Calculated properties

Task: estimate the HSE06 result for zinc-blende calcium telluride.
Answer: calculated band gap 3.87 eV
In experiments on CaTe (Fm-3m), the optical gap is 4.1 eV.